DFT results

Calculations on PuSi2 (space group Cmmm) with PBEsol yield a largest spin moment on one atom of 4.745 μB.

Calculations on La2Cu4P3 (space group I-4m2) with r2SCAN yield a volume of 17.9 Å³/atom.

With HSE06, we obtain for Nb11V (space group Cmmm) a volume of 17.5 Å³/atom.

With MACE-MPA-0 (machine-learned potential), we obtain for BaS6 (space group C2/c) (remark: without LO-TO splitting) a highest zone-center phonon of 434 cm-1.

With PBEsol+DMFT, we obtain for MnPt3Ni4 (space group P4/mmm) (+1% biaxial strain in the (001) plane, other dimensions held) (remark: not the ground state) a largest lasting moment of a d shell in the paramagnet of 3.536 μB and a largest instantaneous moment of a d shell of 3.695 μB.

Calculations on BaSr4La (space group Amm2) with HSE06 yield a formation energy of 0.11 eV/atom.

Calculations on wurtzite HgS with Stillinger-Weber (force field) yield an elastic constant C44 of 21.88 GPa, a Poisson's ratio (Hill average) of 0.342, a longitudinal speed of sound in a polycrystal of 3.623 km/s, a transverse speed of sound in a polycrystal of 1.776 km/s and an elastic Debye temperature of 202.7 K. Measurements on HgS (cinnabar, P3121) find a longitudinal speed of sound of 2.4 km/s and a transverse speed of sound of 1.27 km/s. Measurements on HgS (phase not stated) find a Debye temperature of 152 K (calorimetric, extrapolated to 0 K).

With RPA@r2SCAN, we obtain for Ti4N5 (space group I4/m) a formation energy of -1.51 eV/atom.

With r2SCAN, we obtain for Ir2B3 (space group P6_3/mmc) a density of 13.63 g/cm³, a mean distance to the nearest neighbour of 2.124 Å, a lattice constant a of 3.111 Å, a lattice constant c of 12.12 Å and a mean distance from the Ir site to its 7 nearest neighbours of 2.198 Å.

Calculations on Sb2Ga2SSe5 (space group Cm) with ωB97X yield a calculated smallest direct gap of 5.487 eV.

Calculations on RuCu3Al8 (space group C222) (biaxial ε∥ = +3.6%, (010) plane) with PBEsol yield a density of states within about 0.4 eV of the Fermi level of 0.406 states/eV per atom and a mean in-plane stress, positive in tension of 4.811 GPa.

With MACE-MPA-0 (machine-learned potential), we obtain for Sr3Ta2HfO9 (space group P-3m1) a volume of 13.6 Å³/atom.

Calculations on tetragonal CsO2 with r2SCAN yield a lattice constant a of 4.371 Å, a lattice constant c of 7.251 Å, a density of 3.954 g/cm³, a mean distance to the nearest neighbour of 1.879 Å, a shortest distance from O to its first shell of neighbours of 1.342 Å and a longest distance from O to its first shell of neighbours of 1.342 Å. Experimentally, it has a = 4.469, c = 7.324 Å (295 K, synchrotron X-ray powder diffraction) and a density of 3.77 g/cm³ (tetragonal, 298 K).

Calculations on SiI3 (space group R-3) with HSE06+D3 yield a volume of 45.7 Å³/atom. Experimentally, it has a volume of 40.90 Å³/atom (173 K, diffraction).

With r2SCAN, we obtain for HfPd2In (space group P4/mmm) (remark: doubtful) a mean Fermi velocity of 5.407 10⁵ m/s.

Calculations on Ta11Mo (space group Immm) with SOGGA11 yield a density of states within about 0.4 eV of the Fermi level of 1.266 states/eV per atom.